First-principles data

titanium ditelluride (space group Fd-3m); mBEEF; average volume per atom: 29 Å³ per atom [experiment: TiTe2 (P-3m1): volume = 26.76 Å³/atom (diffraction)]
CsRb3HFBr2 (space group Pm); EV93 (remark: doubtful); hole effective mass m_h* harmonically averaged over directions: 3.617 m0
BaCaBiTaO6 (space group R3); r2SCAN meta-GGA; ΔE_f: -2.7 eV/atom
Mg2KGaS4 (space group I-42m); DFT (PBEsol); bulk modulus B: 41 GPa
PbSiO4 (space group C2221); DFT (PBEsol); computed band gap: 1.3 eV
ordered Si0.5Ge0.5SSe (space group P21); PET-OMAD-S+D3(BJ) (machine-learned potential); bulk modulus B: 20 GPa
Ta5Ru3 (space group P4/mmm); DFT (PBEsol) (remark: without LO-TO splitting); highest optical phonon frequency at Γ: 195 cm^-1
ZnAg3 (space group Pmmm); DFT (PBEsol) (remark: without LO-TO splitting); highest optical phonon frequency at Γ: 174 cm^-1
BSi2As (space group I-42d), +0.75% (001) biaxial strain; HSE06 hybrid DFT; computed band gap: 0.6 eV
Lu2AsPO8 (space group I-4m2); r2SCAN meta-GGA (remark: doubtful: two programs disagree under PBEsol); average distance between As and its 4 nearest neighbours: 1.688 Å
CsScS2 (space group P63/mmc); DFT (PBEsol) (remark: without LO-TO splitting); highest optical phonon frequency at Γ: 356 cm^-1
Hf2WSi6 (space group C222); AM05; average volume per atom: 15 Å³ per atom
K2PbHgCl6 (space group R3); DFT-LDA; relative permittivity ε_r (electronic contribution, averaged over directions): 3.995; directionally averaged long-wavelength refractive index: 1.999
gallium vanadate (space group Cmcm); DFT-LDA; average volume per atom: 11 Å³ per atom
NaAlS2 (space group C2/c); DFT (PBEsol) (remark: without LO-TO splitting); highest optical phonon frequency at Γ: 497 cm^-1
Zr3GeO8 (space group Pmmm); r2SCAN meta-GGA; ρ: 5.442 g/cm³; mean distance to the closest neighbouring atom: 2.021 Å; lattice parameter a: 3.171 Å; b-axis lattice constant: 6.709 Å; unit cell dimension c: 6.803 Å; avg. NN distance at the Zr site (6 neighbors): 2.087 Å